Simulation summary

Compound & Symmetry & System & experimental value & Method & Remark & Result \\
\hline
Ga3AlP2As2 & Pmm2 & at 1.5 GPa & - & WC & - & computed energy band gap 1.1 eV \\
Nb$_2$WTa$_2$C$_5$ & P3m1, #156 & - & - & DFT-PBEsol & - & E$_{form}$ -0.2 eV per atom \\
SnInPd & P6$_3$mc, #186 & - & - & DFT-r2SCAN & - & ρ$_{0λ}$ along c 16.81 10⁻¹⁶ Ω m² \\
AlCu$_2$Ba & R$\bar{3}$m, #166 & - & - & DFT-r2SCAN & - & lowest zone-center optical phonon frequency (negative if imaginary) 54.88 cm-1 \\
high-pressure delta-V$_2$O$_5$ & - & biaxially strained by +3% in the (010) plane & unstrained V2O5 (Pmmn): volume 12.91 Å³/atom (diffraction) & DFT-r2SCAN & - & volume per atom 11 A^3/atom \\
Mg5SSe3Te & R3m & - & - & SevenNet-l3i5 (machine-learned potential) & without LO-TO splitting & maximum zone-center phonon frequency (no LO-TO splitting) 349 cm-1 \\
Sc2InTe & R3m & - & - & mBEEF & - & volume per atom 25 A^3/atom \\
Cu$_2$RbSc$_3$O$_6$ & C2/m, #12 & - & - & DFT (LDA) & - & conduction-band effective mass 0.67 m0 \\
Ga$_3$SbN$_2$ & Cmc2$_1$, #36 & - & - & PET-MAD-S 1.6 (machine-learned potential) & without LO-TO splitting & maximum zone-center phonon frequency (no LO-TO splitting) 584 cm-1 \\
Sn$_2$Zn$_2$MgSe$_5$ & R3m, #160 & - & - & DFT-PBEsol & - & computed energy band gap 0.0 eV \\
AlCuNiNb & F$\bar{4}$3m, #216 & - & - & DFT-PBEsol & - & compression modulus 183 GPa \\
NbScMg$_2$O$_6$ & Fm$\bar{3}$m, #225 & - & - & DFT-HSE06 & - & E$_{form}$ -2.5 eV per atom \\
WPbO$_3$ & Pm$\bar{3}$m, #221 & - & - & DFT (LDA) & without LO-TO splitting & maximum zone-center phonon frequency (no LO-TO splitting) 621 cm-1 \\
Nb$_8$AsP$_7$ & Cmm2, #35 & at 3 gigapascals & - & DFT-PBEsol & - & lowest zone-center optical phonon frequency (negative if imaginary) 92.57 cm-1 \\
Zr2NbCo2 & Immm & +3.6% biaxial strain in the (001) plane, other dimensions held & - & DFT-r2SCAN & - & average DOS within approximately ±0.2 eV of the Fermi level 0.876 states/eV per atom; E$_{strain}$ 48.15 meV/atom; mean in-plane stress σ$_∥$ (positive = tensile) 11.73 GPa \\
AgIrSc$_2$ & P4/mmm, #123 & - & - & DFT-r2SCAN & - & basal-plane resistivity scaling figure of merit (ρ$_{0λ}$) 15.92 10⁻¹⁶ Ω m²; ρ$_{0λ}$ along c 9.665 10⁻¹⁶ Ω m² \\
GaAl2As3 & C2221 & - & - & CAM-B3LYP & - & computed direct band gap 4.690 eV \\
chalcopyrite AgAlSe2 & I-42d & +2% uniaxial strain along [100] & unstrained AgAlSe2 (I-42d): band gap 2.7 eV (powder, diffuse reflectance) & DD-RSH-CAM & - & computed direct band gap 2.805 eV \\
HfCa$_5$BaO$_8$ & Immm, #71 & - & - & DFT (LDA) & - & computed energy band gap 3.2 eV \\
CaSc2Pd3 & P4/mmm & - & - & SevenNet-l3i5 (machine-learned potential) & without LO-TO splitting & maximum zone-center phonon frequency (no LO-TO splitting) 230 cm-1 \\
AlV & Pmma, #51 & - & - & DFT (LDA) & - & average DOS within approximately ±0.2 eV of the Fermi level 0.886 states/eV per atom; ⟨v$_F$⟩ 2.465 10⁵ m/s \\
Sn2F3Br & Cmcm & - & - & rVV10 & without LO-TO splitting & maximum zone-center phonon frequency (no LO-TO splitting) 395 cm-1 \\
Zn$_3$MgSe$_4$ & P$\bar{4}$m2, #115 & - & - & DFT-PBEsol & doubtful: two programs disagree under PBEsol & birefringence (n$_e$ − n$_o$) -0.034 \\
AlMgPSe & R3m, #160 & - & - & DFT-HSE06 & - & computed direct band gap 3.375 eV; hole effective mass (harmonic mean over directions) 0.385 m0 \\
Ru$_3$MoTaTi & P3m1, #156 & - & - & PET-MAD-S 1.6 (machine-learned potential) & doubtful: the cell is unstable against strain in DFT & compression modulus 191 GPa \\
Rb2NiF6 & Fm-3m & - & volume 16.83 Å³/atom (diffraction) & TPSS & - & volume per atom 18 A^3/atom \\
Li2Al2SSe3 & C2 & - & - & rVV10+U & doubtful & hole effective mass (harmonic mean over directions) 0.613 m0 \\
AlSiS$_3$ & C2/m, #12 & - & - & rVV10 & - & mean bond length at the Al site for 4-fold coordination 2.455 angstrom \\
ZnSc$_2$GeO$_6$ & R$\bar{3}$, #148 & - & - & MS1 & - & E$_{form}$ -2.6 eV per atom \\
Al$_3$GaAs$_2$PSb & Pm, #6 & biaxially strained by -1% in the (001) plane & - & DFT-PBEsol & - & lowest zone-center optical phonon frequency (negative if imaginary) 47.35 cm-1 \\
AgSc$_2$P$_2$O & C2/m, #12 & - & - & DFT-HSE06 & - & average DOS within approximately ±0.4 eV of the Fermi level 0.047 states/eV per atom \\
Na$_3$ClBr$_2$ & P$\bar{3}$m1, #164 & at 0.5 gigapascals & - & DFT-PBEsol & - & static dielectric constant ε$_0$ 6 \\